DFT results

r²SCAN+rVV10 gives InSn2S4 (space group P21/m) a volume of 23.2 Å³ per atom. DFT-r2SCAN predicts that AuBi3Se2 (space group P-3m1) has a volume of 28.4 Å³ per atom. optB86b-vdW gives LiZr3Te6 (space group P-3m1) a volume of 27.8 Å³ per atom. r²SCAN+rVV10 gives Mg3WO6 (space group R3) a volume of 10.4 Å³ per atom. When O5STi (Pnma) is measured, the volume is 12.95 Å³/atom (298 K, diffraction). DFT-r2SCAN gives O5STi (space group C2/c) a volume of 12.0 Å³ per atom. DFT-HSE06 gives Ca3Fe3SbSi2O14 (space group P321) a volume of 12.7 Å³ per atom. DFT-r2SCAN gives FeZn (space group P4/nmm) a volume of 12.8 Å³ per atom. DFT-r2SCAN predicts that Ni6Sn5Y3 (space group Immm) has a volume of 18.2 Å³ per atom.